Computed values

formula	space group	system	functional	result	experiment
Bi	Im-3m	-	DFT-PBE	mass density 11.00 g/cc; mean nearest-neighbor separation 3.447 angstrom; cell parameter a 3.981 angstrom; shortest Bi–X distance (X any atom) 3.447 angstrom	Bi (arsenic structure, R-3m): density 9.75 g/cm³
4H-carborundum	-	started as P63mc	DFT-PBE	mass density 3.175 g/cc; mean nearest-neighbor separation 1.894 angstrom; cell parameter a 3.093 angstrom; c 10.12 angstrom; shortest Si–X distance (X any atom) 1.892 angstrom	density 3.21 g/cm³ (4H), a = 3.074, c = 10.061 Å (4H)
Rb₅PF₂	P4/mmm	-	PBE+D3(BJ)	mass density 2.981 g/cc; mean nearest-neighbor separation 2.850 angstrom; cell parameter a 5.484 angstrom; c 9.193 angstrom; average distance from the F site to its 5 nearest neighbors 2.756 angstrom	-
WS2	P42/mnm	-	DFT-PBEsol	mass density 7.629 g/cc; mean nearest-neighbor separation 2.354 angstrom; cell parameter a 5.838 angstrom; c 3.167 angstrom; average distance from the W site to its 6 nearest neighbors 2.370 angstrom	WS2 (C7, P63/mmc): density 7.5 g/cm³
In₂Cu₃Li	P6̄m2	-	DFT-PBE	mass density 6.274 g/cc; mean nearest-neighbor separation 2.544 angstrom; cell parameter a 4.265 angstrom; c 14.35 angstrom	-
YAl2N3	Immm	-	DFT-PBEsol	mass density 4.858 g/cc; mean nearest-neighbor separation 2.067 angstrom; cell parameter a 3.025 angstrom; lattice parameter b 4.570 angstrom; c 9.145 angstrom; average distance from the Y site to its 6 nearest neighbors 2.296 angstrom	-
NaAsNI	R3m	-	DFT (r2SCAN)	mass density 5.123 g/cc; mean nearest-neighbor separation 2.532 angstrom; cell parameter a 3.551 angstrom; c 21.26 angstrom; average distance from the I site to its 6 nearest neighbors 3.100 angstrom	-
TiZrC₂	R3̄m	-	DFT-PBEsol	mass density 5.971 g/cc; mean nearest-neighbor separation 2.223 angstrom; cell parameter a 3.184 angstrom; c 15.50 angstrom; shortest Ti–X distance (X any atom) 2.199 angstrom	-
IrCo2Ag	P3m1	-	DFT-PBE	mass density 12.67 g/cc; mean nearest-neighbor separation 2.531 angstrom; cell parameter a 2.688 angstrom; c 8.754 angstrom; average distance from the Ir site to its 12 nearest neighbors 2.727 angstrom	-
BiAuAsBr	R3m	-	PBE+D3(BJ)	mass density 7.571 g/cc; mean nearest-neighbor separation 2.574 angstrom; cell parameter a 4.009 angstrom; c 26.51 angstrom; average distance from the Bi site to its 3 nearest neighbors 2.771 angstrom	-
diamond-cubic Si	Fd-3m	at 10 GPa	DFT-PBE	mass density 2.493 g/cc; mean nearest-neighbor separation 2.299 angstrom; shortest Si–X distance (X any atom) 2.299 angstrom	Si (Fd-3m) at ambient pressure: density 2.33 g/cm³ (bulk)
SnLi₂Tl₂S₄	Ibam	-	DFT-PBEsol	mass density 5.318 g/cc; mean nearest-neighbor separation 2.590 angstrom; cell parameter a 5.717 angstrom; lattice parameter b 10.99 angstrom; c 13.31 angstrom; average distance from the Li site to its 6 nearest neighbors 2.626 angstrom	-
CoNi3Si8	Imma	-	DFT (LDA)	mass density 5.079 g/cc; mean nearest-neighbor separation 2.287 angstrom; cell parameter a 5.307 angstrom; lattice parameter b 5.314 angstrom; c 21.32 angstrom	-
Sn₃CdS₄	P4mm	-	rev-vdW-DF2	mass density 4.991 g/cc; mean nearest-neighbor separation 2.656 angstrom; cell parameter a 7.045 angstrom; c 4.001 angstrom; average distance from the S site to its 4 nearest neighbors 2.730 angstrom	-
ZrSiN2	Pmmn	-	DFT-PBE	mass density 6.064 g/cc; mean nearest-neighbor separation 1.977 angstrom; cell parameter a 2.793 angstrom; lattice parameter b 4.482 angstrom; c 6.446 angstrom; average distance from the Si site to its 6 nearest neighbors 2.000 angstrom	-
HgPbS₂	P3m1	-	DFT-PBEsol	mass density 8.578 g/cc; mean nearest-neighbor separation 2.811 angstrom; cell parameter a 4.037 angstrom; c 19.42 angstrom; average distance from the Hg site to its 6 nearest neighbors 2.766 angstrom	-
SnPtCoAu	F4̄3m	-	DFT-PBE	mass density 14.15 g/cc; mean nearest-neighbor separation 2.790 angstrom; cell parameter a 6.443 angstrom; average distance from the Co site to its 8 nearest neighbors 2.790 angstrom	-
CdCu	Pm3̄m	-	DFT (r2SCAN)	mass density 9.339 g/cc; mean nearest-neighbor separation 2.729 angstrom; cell parameter a 3.151 angstrom; average distance from the Cu site to its 8 nearest neighbors 2.729 angstrom	-
NbW₃GeSi₇	I4mm	-	DFT-PBE	mass density 8.928 g/cc; mean nearest-neighbor separation 2.645 angstrom; cell parameter a 4.606 angstrom; c 16.02 angstrom; average distance from the Nb site to its 10 nearest neighbors 2.661 angstrom	-
Pb₂AsTaS₆	C2/m	-	DFT-PBE	mass density 6.204 g/cc; mean nearest-neighbor separation 2.555 angstrom; cell parameter a 11.85 angstrom; lattice parameter b 6.879 angstrom; c 7.003 angstrom; lattice angle β of the conventional cell 126.0 °	-
MnNiSe2	P-3m1	-	DFT-PBEsol	mass density 7.122 g/cc; mean nearest-neighbor separation 2.493 angstrom; cell parameter a 3.637 angstrom; c 5.528 angstrom; average distance from the Mn site to its 8 nearest neighbors 2.609 angstrom	-
ReMoTe₄	P6̄m2	-	rev-vdW-DF2	mass density 8.586 g/cc; mean nearest-neighbor separation 2.718 angstrom; cell parameter a 3.593 angstrom; c 13.71 angstrom; average distance from the Te site to its 3 nearest neighbors 2.718 angstrom	-
Zn₂MgPSb	P4mm	-	DFT-PBE	mass density 4.572 g/cc; mean nearest-neighbor separation 2.677 angstrom; cell parameter a 4.007 angstrom; c 6.963 angstrom; average distance from the Mg site to its 5 nearest neighbors 2.900 angstrom	-
CuPbO₂	P4/nmm	-	rev-vdW-DF2	mass density 7.896 g/cc; mean nearest-neighbor separation 2.055 angstrom; cell parameter a 3.862 angstrom; c 8.537 angstrom; average distance from the Cu site to its 4 nearest neighbors 1.966 angstrom	-
Sn₂CS₂	I4/mmm	-	r2SCAN+D3(BJ)	mass density 5.792 g/cc; mean nearest-neighbor separation 2.392 angstrom; cell parameter a 4.775 angstrom; c 7.885 angstrom; average distance from the Sn site to its 2 nearest neighbors 2.387 angstrom	-
CuScO2	P3m1	at 4 GPa	DFT-PBE	mass density 4.801 g/cc; mean nearest-neighbor separation 2.095 angstrom; average distance from the Sc site to its 4 nearest neighbors 2.104 angstrom	-
Ga₂PSb	R3m	-	DFT-PBEsol	mass density 5.019 g/cc; mean nearest-neighbor separation 2.431 angstrom; cell parameter a 4.083 angstrom; c 20.09 angstrom; average distance from the Ga site to its 4 nearest neighbors 2.507 angstrom	-
spinel ferrous chromite	-	-2% uniaxial strain along [110]	DFT-PBEsol	mass density 5.294 g/cc; mean nearest-neighbor separation 1.950 angstrom; minimum distance from O to its nearest neighbors 1.939 angstrom; maximum first-shell bond length around oxygen 1.986 angstrom; ⟨ε_⊥⟩ 0.665 %	unstrained FeCr2O4 (Fd-3m): density 4.97 g/cm³ (293 K)
In₂CuGeO₆	P6̄m2	-	DFT (r2SCAN)	mass density 6.544 g/cc; mean nearest-neighbor separation 1.948 angstrom; cell parameter a 3.437 angstrom; c 11.46 angstrom; average distance from the Cu site to its 5 nearest neighbors 1.976 angstrom	-
FeSi-type cobalt monosilicide	-	-0.5% biaxial strain in the (001) plane	DFT-PBEsol	mass density 6.832 g/cc; mean nearest-neighbor separation 2.301 angstrom; minimum distance from Si to its nearest neighbors 2.301 angstrom; maximum first-shell bond length around silicon 2.725 angstrom; ε_zz (z normal to the (001) plane) 0.403 %	unstrained CoSi (FeSi type, P213): density 6.592 g/cm³ (X-ray)
AlInAsSb	R3m	-	DFT-PBE	mass density 4.708 g/cc; mean nearest-neighbor separation 2.585 angstrom; cell parameter a 4.395 angstrom; c 21.41 angstrom; average distance from the Al site to its 4 nearest neighbors 2.639 angstrom	-
divanadium trioxide (V₂O₃)	Ia3̄	-	DFT-PBEsol	mass density 4.976 g/cc; mean nearest-neighbor separation 1.950 angstrom; cell parameter a 9.284 angstrom; average distance from the V site to its 6 nearest neighbors 2.003 angstrom	a = 9.382 Å (cubic bixbyite, 4 K, neutron powder diffraction); V2O3 (corundum, R-3c): density 4.87 g/cm³ (given as specific gravity)